TiAu₂ [I4/mmm, no. 139] (+1.5% biaxial (110) strain at constant perpendicular cell length) was studied in DFT (PBEsol), where its computed electronic band gap equals 0.00 eV.
Within MS1, IrGe [P2₁3, no. 198] is found to have a computed electronic band gap of 0.00 eV. As measured, IrGe (Pnma) has a band gap of 0 eV (a metal, no gap).